Simulation summary

| Formula | Theory | V/N [Å^3/atom] | measured |
|---|---|---|---|
| CdI2-type SnSe₂ | PBE+rVV10L | 26.7 | volume 25.73 Å³/atom (diffraction) |